DFT results

compound, symmetry, case, method, remark, result, experiment
CdI2-type SiS2, -, uniaxial [11-20] strain of +0.75%, rev-vdW-DF2, without LO-TO splitting, highest optical phonon frequency at Γ 555 cm-1, "unstrained SiS2 (bulk chain structure of edge-sharing tetrahedra, Ibam): highest zone-centre phonon = 630 cm⁻¹ (Raman)"
GaB2Sb3, P3m1, -, MACE-MPA-0 (machine-learned potential), -, lowest zone-center optical phonon frequency (negative if imaginary) 51.53 cm-1, -
rhombohedral CsNdO2, R-3m, pressure: 2 GPa, PBEsol, doubtful, c-axis lattice parameter 20.14 Å; shortest O–X distance (X in the first shell) 2.362 Å; largest O–ligand distance in the first coordination shell 2.362 Å; ΔV/V0 -2.453 %, -
tetragonal B2AsSb, P-4m2, [100]–[001] shear strain: +1.5%, HSE06, -, computed VBM–CBM gap 1.4 eV, -